Calculated properties

Formula & Symmetry & Case & Functional & Remark & Result & experiment \\
\hline
BiScO2 & R-3m, #166 & - & GGA-PBEsol & - & volume 16 Å^3/atom & - \\
Si20H46N2O2Zn2 & P-1, #2 & - & rVV10 & - & harmonic mean of the directional hole effective masses 1.578 m_e; Hill shear modulus 3.89 GPa; VRH Young's modulus 9.89 GPa; Poisson's ratio (Voigt–Reuss–Hill average) 0.273 & - \\
Al3Cu2NiZrSc2 & Amm2, #38 & - & HSE & - & enthalpy of formation -0.6 eV/atom & - \\
ordered Li2Sn0.5Si0.5S3 & P1, #1 & +4.5% uniaxial strain along [100], other dimensions held & r²SCAN & - & theoretical lowest direct bandgap 2.768 eV & - \\
Mg2Sc6O & Fm-3m & at 1.5 GPa & GGA-PBEsol & - & DOS within ~0.2 eV of EF 1.056 states/eV per atom & - \\
CuZn3S4 & P-43m, #215 & - & r²SCAN & - & Hill shear modulus 26.61 GPa; VRH Young's modulus 71.91 GPa; elastic tensor component C11 100.1 GPa; elastic tensor component C12 70.62 GPa; elastic tensor component C44 39.48 GPa; Poisson's ratio (Voigt–Reuss–Hill average) 0.351 & - \\
BaSrZrTaO6 & P4/nmm & - & GGA-PBEsol & - & volume 14 Å^3/atom & - \\
PdPtCo2Si2 & P-4m2, #115 & - & DFT-LDA & - & enthalpy of formation -0.5 eV/atom & - \\
ZnHg3STe3 & Pmm2 & - & HSE12s & - & theoretical lowest direct bandgap 0.332 eV & - \\
ZrWN2 & P-6 & -3% biaxial strain in the (0001) plane, other dimensions held & r²SCAN & - & average distance from each atom to its closest neighbor 2.065 Å; shortest W–neighbor distance in the first coordination shell 1.972 Å; longest W–X distance (X = first-shell neighbor) 2.117 Å & - \\
SnCuPd2 & Fm-3m, #225 & at 4 GPa & DFT-LDA & - & DOS within ~0.2 eV of EF 0.382 states/eV per atom; mean Fermi velocity ⟨vF⟩ 9.165 10⁵ m/s & - \\
Ni6FeW & P4/mmm, #123 & at 10 GPa & SCAN+rVV10 & - & net magnetic moment μ 0.7 μB/atom & - \\
PtCo2Fe3Mn2 & C2/m, #12 & +3.6% uniaxial strain along [001] & DFT-LDA & - & DOS within ~0.2 eV of EF 0.768 states/eV per atom; spin polarisation in the vicinity of the Fermi level 16.21 %; highest spin moment of any atom 2.945 μB & - \\
Ga4In2PSb5 & Cm, #8 & - & HSE & - & theoretical lowest direct bandgap 0.472 eV & - \\
InHg2LiSe2S2 & P-4, #81 & +2% biaxial strain in the (001) plane & HSE03 & - & theoretical lowest direct bandgap 1.281 eV & - \\
Fe3MnB4 & C2/c, #15 & - & HISS & - & DOS within ~0.4 eV of EF 0.235 states/eV per atom; spin polarisation in the vicinity of the Fermi level -12.84 %; highest spin moment of any atom 3.046 μB & - \\
NiVBaP2 & I-4m2, #119 & +1% biaxial strain in the (001) plane & GGA-PBEsol & - & net magnetic moment μ 0.2 μB/atom & - \\
IrTi2 & I4/mcm, #140 & - & LDA (VWN) & - & DOS within ~0.2 eV of EF 1.319 states/eV per atom & - \\
MnAg2SiSe4 & I-4, #82 & - & r²SCAN & doubtful & harmonic mean of the directional hole effective masses 1.241 m_e & - \\
ZrTeClI & R3m & - & r2SCAN+rVV10+SOC & - & volume 31 Å^3/atom & - \\
C4H6N2S2Sn & Pmmn, #59 & - & revM11 & - & theoretical lowest direct bandgap 10.41 eV & - \\
SbGa3Se4Te2 & Cm, #8 & +0.8% uniaxial strain along [100] & HSE & - & theoretical bandgap 1.4 eV & - \\
AlBN2 & Pmma, #51 & - & r2SCAN+rVV10 & - & electron band mass 0.49 m_e & - \\
La4AsTe3 & Cmmm, #65 & - & HSE & - & theoretical bandgap 0.0 eV & - \\
Zn2CdBe2Se5 & I-4m2, #119 & - & TASK & - & electron band mass 0.23 m_e & - \\
CuYS2 & P3m1, #156 & - & GGA-PBEsol & - & harmonic mean of the directional hole effective masses 0.405 m_e; Hill shear modulus 37.92 GPa; VRH Young's modulus 99.15 GPa; ΔE (vs. C2/m phase) 6.52 meV per atom; Poisson's ratio (Voigt–Reuss–Hill average) 0.307 & - \\
LiLa2TaO6 & P21/c & - & HSE & - & volume 13 Å^3/atom & - \\
CuSrSF & P4/nmm, #129 & -1.2% uniaxial strain along [001] & HSE & - & length of lattice vector a 3.972 Å; lattice parameter c 8.584 Å; ρ 4.959 g/cc; average distance from each atom to its closest neighbor 2.442 Å; shortest Cu–neighbor distance in the first coordination shell 2.424 Å; longest Cu–X distance (X = first-shell neighbor) 2.424 Å & unstrained CuSrSF (P4/nmm): a = 3.956, c = 8.659 Å (diffraction) \\
K2CuC2O6 & Fdd2 & at 3 GPa & AM05 & - & highest spin moment of any atom 0.528 μB & - \\
AuTlS2 & Cmcm, #63 & - & r²SCAN & - & enthalpy of formation -0.2 eV/atom & - \\
AgScSrTe3 & C2/m, #12 & - & HSE & doubtful: it includes the strain energy of another functional's geometry & ΔE (vs. P21/m phase) 44.38 meV per atom & - \\
NbZrSiGe & Pmmm, #47 & -1% biaxial strain in the (100) plane & GGA-PBEsol & - & volume 17 Å^3/atom & - \\